{"formula": "PaTe", "sg": "#221", "xc": "r2SCAN+rVV10", "remark": "the magnetic order is undecided", "total magnetic moment per atom [Bohr magnetons per atom]": 0.79}
{"formula": "P2_1/m ZrTe3(001) on R-3c Al2O3(0001)", "xc": "r2SCAN+rVV10", "shortest nearest-neighbour distance across the interface [Å]": 2.86, "dipole potential step across the interface [eV]": -0.804}
{"formula": "Fm-3m LiBr(100) contacted by Fm-3m NbN(100)", "xc": "r2SCAN+rVV10 with HSE06 band edges", "remark": "this method failed a lab check: a barrier's change between two metals on one substrate", "n-type Schottky barrier [eV]": 2.32, "p-type Schottky barrier [eV]": 3.82}
{"formula": "Fm-3m PbTe(100) on P6_3/m LaBr3(11-20)", "xc": "r2SCAN+rVV10", "work of separation [J/m2]": 0.181, "shortest nearest-neighbour distance across the interface [Å]": 3.57, "dipole potential step across the interface [eV]": 0.157}
{"formula": "Fm-3m NaCl(100) on P6_3/m LaBr3(10-10)", "xc": "r2SCAN+rVV10", "work of separation [J/m2]": 0.147, "shortest nearest-neighbour distance across the interface [Å]": 2.97, "dipole potential step across the interface [eV]": -0.115}
{"formula": "β-Ga1.75Al0.25O3/β-AlGa0.75In0.25O3 interface, coherently strained to (010)-oriented β-AlGa0.75In0.25O3", "xc": "a dielectric-dependent hybrid + SOC", "conduction band lineup (β-AlGa0.75In0.25O3 measured from β-Ga1.75Al0.25O3) [eV]": 0.355, "calculated band gap of β-Ga1.75Al0.25O3 [eV]": 5.32, "calculated band gap of β-AlGa0.75In0.25O3 [eV]": 5.80}
{"formula": "P4/nmm LaSF(001)/R-3m Cs2O(10-14) interface", "xc": "r2SCAN+rVV10 with HSE06 band edges", "valence band lineup (LaSF measured from Cs2O) [eV]": -1.96, "conduction band lineup (LaSF measured from Cs2O) [eV]": -1.88}
{"formula": "a-SiO2/a-HfO2 (oxide layer: 75% Dy + 25% Zr)", "xc": "DFT-r2SCAN", "remark": "a learned potential made the glass", "additional thickness [Å]": 2.55, "energy per cation with respect to the bulk crystalline oxide [eV]": -0.005}
{"formula": "Y5C2Te3", "sg": "#187", "xc": "r2SCAN+rVV10", "remark": "the magnetic order is undecided", "largest atom-resolved magnetic moment [μ_B]": 0.28, "μ0M [T]": 0.04, "Fermi-level spin polarization magnitude [%]": 39, "energy of the lowest non-ferromagnetic order relative to the ferromagnetic state [meV per magnetic atom]": 0.0}
{"formula": "Ni2SiO4", "sg": "Fd-3m", "xc": "DFT-r2SCAN", "total magnetic moment per atom [Bohr magnetons per atom]": 0.00}
{"formula": "HfRe3CoIr3", "sg": "P-6m2", "case": "(20-21) surface", "xc": "DFT-r2SCAN", "specific surface energy [J/m2]": 2.52}
{"formula": "Fm-3m Pt(111) on Im-3m Na(110), fit 2", "xc": "r2SCAN+rVV10", "work of separation [J/m2]": 2.12, "shortest nearest-neighbour distance across the interface [Å]": 2.69, "contact potential difference Φ(Pt) − Φ(Na) [eV]": 2.91}
{"formula": "F-43m BAs(110) contacted by Pmmn TaNi3(010)", "xc": "r2SCAN+rVV10 with HSE06 band edges", "remark": "this method failed a lab check: a barrier's change between two metals on one substrate", "n-type Schottky barrier [eV]": 1.40, "p-type Schottky barrier [eV]": 0.357}
{"formula": "I4/mcm Zr2Si(101) on P42/mnm TiO2(110)", "xc": "r2SCAN+rVV10", "remark": "this method failed a lab check: work of separation", "work of separation [J/m2]": 2.43}
{"formula": "P63/mmc Sr(10-10) on I4/mcm CuAl2(110)", "xc": "r2SCAN+rVV10", "work of separation [J/m2]": 1.74, "shortest nearest-neighbour distance across the interface [Å]": 3.02, "contact potential difference Φ(Sr) − Φ(CuAl2) [eV]": -1.75}
{"formula": "Al contact to ZnSe(110)", "lab value": "Al on ZnSe: Schottky barrier for electrons = 0.76 eV (300 K), Schottky barrier for holes = 1.94 eV (interface Fermi level relative to valence-band maximum)", "xc": "r2SCAN with HSE06 band edges", "remark": "this method failed a lab check: a barrier's change between two contacts on one III–V crystal; this method failed a lab check: a barrier's change between two nitrides or other such compounds on Si or Ge", "n-type Schottky barrier [eV]": 0.428, "p-type Schottky barrier [eV]": 1.86}
{"formula": "I4/m Zr5Te4(110) on P63mc GaN(11-20)", "xc": "r2SCAN+rVV10 with HSE06 band edges", "remark": "this method failed a lab check: a barrier's change between two metals on one substrate", "n-type Schottky barrier [eV]": 0.992, "p-type Schottky barrier [eV]": 2.21}
{"formula": "Zr contact to CdSe(000-1)", "xc": "DFT-r2SCAN", "interface energy [J/m2]": -1.29}
{"formula": "Fm-3m Au(110) on Pm-3m RuAl(110), fit 2", "xc": "r2SCAN+rVV10", "work of separation [J/m2]": 3.30, "shortest nearest-neighbour distance across the interface [Å]": 2.59, "contact potential difference Φ(Au) − Φ(RuAl) [eV]": 0.121}
{"formula": "Pnma CaZrO3(001) on P2_1/c Pb2O3(100)", "xc": "r2SCAN+rVV10", "work of separation [J/m2]": 0.729, "shortest nearest-neighbour distance across the interface [Å]": 2.31, "dipole potential step across the interface [eV]": -0.169}
{"formula": "a-SiZrO4 in contact with 4H-SiC", "xc": "r2SCAN with hybrid band edges", "remark": "a learned potential made the glass", "valence band lineup (4H-SiC measured from SiZrO4) [eV]": 2.90}
{"formula": "Pm-3m SrTiO3(100) on Amm2 BaTiO3(100)", "lab value": "the interface of SrTiO3 with BaTiO3: valence band offset = 0 eV (in size)", "xc": "r2SCAN+rVV10 with HSE06 band edges", "valence band lineup (SrTiO3 measured from BaTiO3) [eV]": 0.0893, "conduction band lineup (SrTiO3 measured from BaTiO3) [eV]": -0.0905}
{"formula": "Fm-3m RbBr(100) contacted by Fm-3m Pt(111)", "xc": "r2SCAN+rVV10 with HSE06 band edges", "remark": "this method failed a lab check: a barrier's change between two metals on one substrate", "n-type Schottky barrier [eV]": 2.64, "p-type Schottky barrier [eV]": 2.72}
{"formula": "tungsten trioxide (WO3)", "sg": "#14", "lab value": "WO3 (P4/nmm): volume = 13.83 Å³/atom (diffraction)", "xc": "DFT-r2SCAN", "volume [Å³/atom]": 13.3}
{"formula": "Fm-3m ScS(100) on F-43m GaSb(100), fit 2", "xc": "r2SCAN+rVV10", "shortest nearest-neighbour distance across the interface [Å]": 2.72, "dipole potential step across the interface [eV]": -1.58}
{"formula": "ErCo2B2", "sg": "#139", "xc": "DFT-r2SCAN", "formation energy from the elements [eV/atom]": -0.55}
{"formula": "Pm-3m KZnF3(100) on Pmna PdP2O6(010), fit 2", "xc": "r2SCAN+rVV10", "shortest nearest-neighbour distance across the interface [Å]": 2.03}
{"formula": "ML ZrSe2 supported on Ca2N", "xc": "r2SCAN+rVV10", "unrelaxed work of separation W_sep [J/m2]": 1.94, "vertical separation dz at the interface [Å]": 2.48, "contact work function [eV]": 3.58, "sheet-induced vacuum level shift [eV]": 1.36}
{"formula": "P6_3/mmc Ti(10-10) on I4_1/amd ZrSiO4(110)", "xc": "r2SCAN+rVV10", "remark": "this method failed a lab check: work of separation", "work of separation [J/m2]": 2.59}
{"formula": "Ba6Y2Ti4O17", "sg": "P63/mmc", "xc": "DFT-r2SCAN", "formation energy from the elements [eV/atom]": -3.44}
{"formula": "R3m GeTe(11-20)/R-3c LaAlO3(11-20) interface", "xc": "r2SCAN+rVV10 with HSE06 band edges", "valence band lineup (GeTe measured from LaAlO3) [eV]": 3.47, "conduction band lineup (GeTe measured from LaAlO3) [eV]": -1.07}
{"formula": "Si0.40625Ge0.59375/Si on Si(001)", "xc": "HSE06 + SOC", "conduction band lineup (Si measured from Si0.40625Ge0.59375) [eV]": -0.210, "valence band lineup (Si0.40625Ge0.59375 measured from Si) [eV]": 0.619, "calculated band gap of Si0.40625Ge0.59375 [eV]": 0.713, "calculated band gap of Si [eV]": 1.12}